PET-OMAD-S (machine-learned potential) run on AlAs(110) slab, d_slab = 12.2 Å finished: E_surf = 0.78 J/m^2
PW91 run on cubic BAs, Se(As), 1 in every 16 substituted finished: calculated largest spacing between adjacent energy levels near the Fermi level = 1.402 eV, calculated occupied-unoccupied gap = 0.000 eV; vs observed: undoped BAs (zincblende, F-43m): band gap 1.82 eV
DFT-PBEsol run on Ti2CoPtSi2 (space group P21/m), (010) surface, 7.4 Å film finished: average nearest-neighbor distance = 2.327 Å, height difference between the highest and lowest nuclei in the film = 6.152 Å, minimum interatomic distance = 2.166 Å
DFT (LDA) run on InGaAl2N4 (space group P3m1), (11-20) surface, 8.1 Å film finished: ionisation energy = 5.76 eV
DFT (r2SCAN) run on alpha-VSO₅ finished: unit-cell edge length a = 6.258 Å, length of lattice vector c = 3.992 Å; vs observed: a = 6.261, c = 4.101 Å (diffraction)
LDA (VWN) run on TaAs₂(100) slab (space group C2/m), d_slab = 8.1 Å (remark: doubtful: it includes the strain energy of another functional's geometry) finished: E_surf = 1.81 J/m^2
DFT-PBEsol run on NaLi3InVO6 (space group P1) finished: mixing enthalpy with respect to Cm Li₄InVO₆ and Cm Na₄InVO₆ = -12.43 meV/atom
revTPSS run on Bi₄Se₅Te (space group C2/m) (remark: doubtful: it includes the strain energy of another functional's geometry) finished: enthalpy of formation = -0.36 eV atom⁻¹